First-principles data

We ran HSE on P₂TaNbO₈ in No. 71 and found that its theoretical bandgap energy is 0.00 eV. When a two-dimensional structure of In₆Te₂Se₃S in No. 8 (1L) is calculated with PBE+D3 (remark: doubtful), the ionization energy is 5.56 eV. When the (110) surface of GeSiO4 in I41md (4.3 Å film) is calculated with HSE06@PBE, the theoretical bandgap energy is 4.99 eV. When a neutral Hf interstitial in HfTiSe4 in P-3m1 (24-atom cell) is calculated with r²SCAN, the DOS within ~0.4 eV of E_F is 0.386 states/eV per atom. When NbFeCoSi in No. 216 is calculated with GGA-PBEsol, the Debye temperature derived from elastic moduli is 456.2 K. When CoNiSi2 in Pmc21 is calculated with r²SCAN, the atomic volume is 11.7 Å^3/atom. When a two-dimensional structure of BiAsSeTe₂ in No. 160 (2 ML) is calculated with optB86b-vdW (remark: doubtful), the conduction band minimum below the vacuum level is 4.73 eV. When a neutral Li-on-Ag antisite defect in Li₃Ag in No. 225 (32-atom supercell) is calculated with DFT-LDA, the mean outward NN displacement Δr around the defect is 0.080 Å and the maximum host-atom displacement is 0.080 Å. When chalcopyrite MgSiAs2 in I-42d is calculated with r²SCAN, the lattice parameter along the a axis is 5.912 Å and the lattice constant c is 10.69 Å. In the lab, it shows a = 5.908, c = 10.6 Å. When the (11-20) surface of MgZnO2 in R3m (8.2 Å film) is calculated with GGA-PBE, the theoretical bandgap energy is 1.89 eV. Experiment gives MgZnO2 (alloy, P63mc) a band gap of 4.5 eV (film). We ran LDA (VWN) on the zincblende gallium bismide (110) surface in No. 216 (film 11.2 angstroms in thickness) and found that its theoretical bandgap energy is 0.00 eV. When a two-dimensional structure of NbWS₃Se is calculated with r²SCAN (remark: doubtful), the workfunction is 5.99 eV.